First-principles data

1. La4HF3Cl8 (Imm2), pressurized to 1 GPa: HSE06+D3 lattice parameter a 4.109 angstrom, b-axis length 25.14 angstrom, c-axis length 7.141 angstrom, density ρ 4.039 g/cm3, avg. NN distance r_NN 2.648 angstrom, shortest H–neighbor distance in the first coordination shell 2.321 angstrom
2. Hf3SiC (Cmcm), -1.6% biaxial strain in the (001) plane: DFT (r2SCAN) lattice parameter a 3.365 angstrom, b-axis length 10.86 angstrom, c-axis length 8.754 angstrom, density ρ 11.95 g/cm3, avg. NN distance r_NN 2.349 angstrom, shortest Hf–neighbor distance in the first coordination shell 2.259 angstrom
3. ordered InTe0.5Se0.5 (P-6m2), P-6m2 ordering, 33% unlike pairs: HSE06+D3 lattice parameter a 4.178 angstrom, c-axis length 17.53 angstrom, density ρ 5.468 g/cm3, avg. NN distance r_NN 2.735 angstrom
4. C18H12N2S2 (P-1), pressurized to 4 GPa: r2SCAN+D3(BJ) (remark: doubtful: the cell's symmetry or starting geometry may have kept it from a lower structure) lattice parameter a 3.335 angstrom, b-axis length 7.337 angstrom, c-axis length 12.37 angstrom, density ρ 1.792 g/cm3, shortest S–neighbor distance in the first coordination shell 1.663 angstrom, distance from S to its farthest first-shell neighbor 1.663 angstrom
5. Ruddlesden–Popper Sr3V2O7, pressurized to 4.5 GPa: DFT (r2SCAN) lattice parameter a 3.813 angstrom, c-axis length 19.99 angstrom, density ρ 5.447 g/cm3, avg. NN distance r_NN 2.070 angstrom, shortest Sr–neighbor distance in the first coordination shell 2.453 angstrom, distance from Sr to its farthest first-shell neighbor 2.701 angstrom [experiment: Sr3V2O7 (I4/mmm) at ambient pressure: a = 3.839, c = 20.262 Å (single crystal, single-crystal diffraction)]
6. Pt6GaGe (I-42m), +0.8% (001) biaxial strain: DFT (r2SCAN) lattice parameter a 5.559 angstrom, c-axis length 7.869 angstrom, density ρ 17.93 g/cm3, avg. NN distance r_NN 2.569 angstrom, shortest Ge–neighbor distance in the first coordination shell 2.489 angstrom, distance from Ge to its farthest first-shell neighbor 3.096 angstrom
7. CsRbPdH4 (I-4m2): hybrid DFT (HSE06) lattice parameter a 6.299 angstrom, c-axis length 8.346 angstrom, density ρ 3.298 g/cm3, avg. NN distance r_NN 2.065 angstrom
8. Fe4PtPdNi2 (Cmmm), pressurized to 5 GPa: DFT-PBEsol lattice parameter a 5.159 angstrom, b-axis length 10.23 angstrom, c-axis length 3.583 angstrom, density ρ 11.28 g/cm3, avg. NN distance r_NN 2.459 angstrom, shortest Pt–neighbor distance in the first coordination shell 2.559 angstrom
9. ZrTeSe4 (C2/m), -1.5% biaxial strain in the (100) plane: HSE06+D3 lattice parameter a 14.24 angstrom, b-axis length 3.780 angstrom, c-axis length 6.679 angstrom, density ρ 5.578 g/cm3, avg. NN distance r_NN 2.695 angstrom, shortest Te–neighbor distance in the first coordination shell 2.740 angstrom
10. LaPtGaSi (Cmcm): DFT-PBEsol lattice parameter a 4.327 angstrom, b-axis length 17.21 angstrom, c-axis length 4.312 angstrom, density ρ 8.932 g/cm3, avg. NN distance r_NN 2.649 angstrom
11. InGaS3 (R3m): HSE06+D3 lattice parameter a 3.652 angstrom, c-axis length 26.86 angstrom, density ρ 4.506 g/cm3, avg. NN distance r_NN 2.471 angstrom
12. Cu3As2O8 (P-1): hybrid DFT (HSE06) (remark: not the ground state) lattice parameter a 5.075 angstrom, b-axis length 5.618 angstrom, c-axis length 6.373 angstrom, density ρ 4.877 g/cm3, avg. NN distance r_NN 1.737 angstrom, shortest As–neighbor distance in the first coordination shell 1.657 angstrom [experiment: Cu3As2O8 (lammerite, P21/c): density 5.18 g/cm³]
13. TiMo3S2Te6 (P3m1): r2SCAN+rVV10 lattice parameter a 3.480 angstrom, c-axis length 27.42 angstrom, density ρ 6.730 g/cm3, avg. NN distance r_NN 2.638 angstrom
14. LaAlSiO (P63mc), pressurized to 7.5 GPa: hybrid DFT (HSE06) lattice parameter a 4.034 angstrom, c-axis length 10.40 angstrom, density ρ 4.757 g/cm3, avg. NN distance r_NN 2.115 angstrom, shortest Al–neighbor distance in the first coordination shell 1.801 angstrom, distance from Al to its farthest first-shell neighbor 1.801 angstrom
15. ordered ZrS0.2Se1.8 (P3m1): HSE06+D3 lattice parameter a 3.763 angstrom, c-axis length 31.40 angstrom, density ρ 5.171 g/cm3, avg. NN distance r_NN 2.666 angstrom, shortest Zr–neighbor distance in the first coordination shell 2.565 angstrom, distance from Zr to its farthest first-shell neighbor 2.695 angstrom
16. MoP2 (Cmc21), -1.5% uniaxial strain along [100]: DFT (r2SCAN) lattice parameter a 3.115 angstrom, b-axis length 11.22 angstrom, c-axis length 5.022 angstrom, density ρ 5.974 g/cm3, avg. NN distance r_NN 2.265 angstrom, shortest P–neighbor distance in the first coordination shell 2.162 angstrom [experiment: MoP2 (Cmc21): a = 3.145, b = 11.184, c = 4.984 Å (X-ray powder diffraction, on the paper's own axes)]
17. Pb3CdTe4 (R-3m), +2.4% (0001) biaxial strain: hybrid DFT (HSE06) lattice parameter a 4.641 angstrom, c-axis length 43.19 angstrom, density ρ 7.696 g/cm3, avg. NN distance r_NN 3.204 angstrom, shortest Pb–neighbor distance in the first coordination shell 3.257 angstrom, distance from Pb to its farthest first-shell neighbor 3.281 angstrom
18. HfS3 (Cmcm), +2% biaxial strain in the (010) plane: HSE06+D3 lattice parameter a 5.177 angstrom, b-axis length 18.30 angstrom, c-axis length 3.649 angstrom, density ρ 5.277 g/cm3, avg. NN distance r_NN 2.318 angstrom, shortest S–neighbor distance in the first coordination shell 2.057 angstrom [experiment: unstrained HfS3 (P21/m): density 5.7 g/cm³]
19. β-cristobalite SiO2 (I-42d): hybrid DFT (HSE06) (remark: doubtful: two programs disagree under PBEsol) lattice parameter a 5.034 angstrom [experiment: a = 5.07, c = 7.17 Å (β-cristobalite)]
20. C22H14N2 (P21/c), pressurized to 6 GPa: r2SCAN+D3(BJ) lattice parameter a 8.536 angstrom, b-axis length 4.912 angstrom, c-axis length 14.24 angstrom, density ρ 1.796 g/cm3, avg. NN distance r_NN 1.152 angstrom, shortest N–neighbor distance in the first coordination shell 1.010 angstrom
21. La4CuO7 (C2/m), +1.6% [100] uniaxial strain: DFT (r2SCAN) lattice parameter a 13.56 angstrom, b-axis length 4.022 angstrom, c-axis length 9.242 angstrom, density ρ 6.660 g/cm3, avg. NN distance r_NN 2.199 angstrom, shortest O–neighbor distance in the first coordination shell 1.916 angstrom
22. YScTi4Co2 (Pm), pressurized to 5 GPa: DFT (r2SCAN) lattice parameter a 5.866 angstrom, b-axis length 3.080 angstrom, c-axis length 7.646 angstrom, density ρ 5.421 g/cm3, avg. NN distance r_NN 2.457 angstrom, shortest Ti–neighbor distance in the first coordination shell 2.379 angstrom
23. Ta2OsIr2NiZn2 (C222), pressurized to 10 GPa: DFT (r2SCAN) lattice parameter a 5.765 angstrom, b-axis length 17.22 angstrom, c-axis length 6.760 angstrom, density ρ 16.71 g/cm3, avg. NN distance r_NN 2.621 angstrom, shortest Zn–neighbor distance in the first coordination shell 2.604 angstrom
24. wurtzite InAs: DFT (r2SCAN) lattice parameter a 4.311 angstrom, c-axis length 7.083 angstrom, density ρ 5.527 g/cm3, avg. NN distance r_NN 2.643 angstrom, shortest As–neighbor distance in the first coordination shell 2.643 angstrom, distance from As to its farthest first-shell neighbor 2.652 angstrom [experiment: a = 4.274 Å (wurtzite); InAs (F-43m): density 5.7 g/cm³]